Calculated properties

Compound & Symmetry & System & Method & Remark & Result & experimental value \\
\hline
copper diarsenate & C2/m & - & r2SCAN meta-GGA & not the ground state & theoretical E_gap 0.7 eV & - \\
SrCu2Sb2 & P-3m1 & - & r2SCAN meta-GGA & - & D(E) averaged from about 0.2 eV below to about 0.2 eV above EF 0.455 states/eV per atom & - \\
lithium tantalum niobium oxide Li2TaNbO6 & R-3 & - & RPBE & - & theoretical E_gap 3.0 eV & - \\
Co4Ni3Cu & Pmmm & - & SevenNet-l3i5 (machine-learned potential) & - & V/N 11 Å3/atom & - \\
rubidium calcium tribromide & Pm-3m & - & r2SCAN meta-GGA & - & reciprocal of the direction-averaged inverse hole effective mass 1.408 m_e & - \\
yttrium orthoniobate & P-4m2 & - & DFT-LDA & - & cell length a 3.514 Å; lattice parameter c 5.275 Å; mass per unit volume 6.265 g/cm^3; maximum distance from O to its first-shell neighbors 2.530 Å & YNbO4 (C2/c): density = 5.52 g/cm³ \\
ordered In0.5Al0.5N & Pmc21 & - & PET-MAD-S 1.6 (machine-learned potential) & - & V/N 13 Å3/atom & - \\
MgCdGe2O6 & R3 & - & DFT-LDA & - & enthalpy of formation -2.1 eV atom⁻¹ & - \\
Cu-Cd compound CuCd & Pm-3m & +1.5% biaxial strain parallel to (001), zero out-of-plane strain & DFT (PBEsol) & - & D(E) averaged from about 0.2 eV below to about 0.2 eV above EF 0.262 states/eV per atom; mean Fermi velocity ⟨vF⟩ 13.92 10⁵ m/s; elastic strain energy 4.976 meV atom⁻¹; direction-averaged in-plane stress σip (positive for tension) 3.246 GPa & - \\
barium lead tin oxide BaPbSn2O6 & P4/mmm & - & DFT (PBEsol) & doubtful: it includes the strain energy of another functional's geometry & enthalpy of formation -1.9 eV atom⁻¹ & - \\
rock salt sodium fluoride & - & - & optB88-vdW & - & V/N 12 Å3/atom & volume = 12.49 Å³/atom (341 K, diffraction) \\
NaCr2O4 & I41/amd & on the lattice of NaMo2O4 & DFT (PBE) & - & highest spin moment of any atom 2.583 μ_B & - \\